Computed values

TASK gives CdZnSSe (P3m1) (-2.4% biaxial strain in the (0001) plane, other dimensions held) a calculated smallest valence-to-conduction band gap at the same k-point of 2.702 eV. Experimentally, Cd0.5Zn0.5S0.5Se0.5 (wurtzite, P63mc) has a band gap of 2.43 eV (film, 300 K, optical transmission).